DFT results

Crystal & Space group & Functional & V/N [Å^3/atom] & observed \\
\hline
YZn₂ & Imma & GGA-PBE & 20.1 & - \\
Na₂Al₂Si₃C₅ & R3m & HSE & 11.8 & - \\
Bi2ThSe5 & P-3m1 & r2SCAN+rVV10 & 31.0 & - \\
HfVMoN & P4/nmm & r²SCAN & 13.3 & - \\
ScFe₂Ga & I4/mmm & r²SCAN & 14.8 & - \\
AgS & C2/m & r2SCAN+D4 & 20.9 & - \\
kesterite copper zinc germanium selenide & - & HSEsol & 21.3 & Cu2ZnGeSe4 (I-42m): volume = 21.73 Å³/atom (diffraction) \\
Cs₆V₂Br₅F₇ & P4/mmm & r2SCAN+U & 26.7 & - \\
Nb3N4 & I-43d & r²SCAN & 9.9 & - \\
CuAu₇ & Im3̄m & r²SCAN & 17.0 & - \\
Ti₅Sn₂S₁₂ & C2/m & r2SCAN+rVV10 & 21.6 & - \\
K2S2O6 & P-3m1 & GGA-PBE & 17.2 & K2S2O6 (P321): volume = 17.40 Å³/atom (diffraction) \\
Fe₄(OH)₃Br₅ & P1 & r²SCAN & 17.6 & - \\
Cs₂BaBr₄ & I4̄2d & GGA-PBE & 41.2 & - \\
Fr₂SiS₃ & C2/m & r2SCANh & 35.4 & - \\
Rb2RaSiS4 & I-42m & r2SCAN+rVV10 & 29.1 & - \\
Cd₄ZnFe₂O₇ & C2/m & r2SCAN+U & 11.8 & - \\
perovskite iron(II) titanate & Pnma & r2SCAN+U & 10.1 & FeTiO3 (R-3): volume = 10.53 Å³/atom (diffraction) \\
Ag2TeSe2S & P21/c & HSEsol & 23.8 & - \\
CsCu₃CdF₁₂ & R3̄m & r²SCAN & 16.4 & - \\
Gd₃Ni₂ & Cmcm & GGA-PBE & 24.4 & Gd3Ni2 (C2/m): volume = 23.18 Å³/atom (293 K, diffraction) \\
MnClF & Pmn2₁ & r2SCAN+U & 17.0 & - \\
tolovkite (IrSbS) & - & GGA-PBE & 18.9 & IrSbS (Pca21): volume = 18.23 Å³/atom (diffraction) \\
AgTaCl₇ & P1̄ & r2SCAN+rVV10 & 25.4 & - \\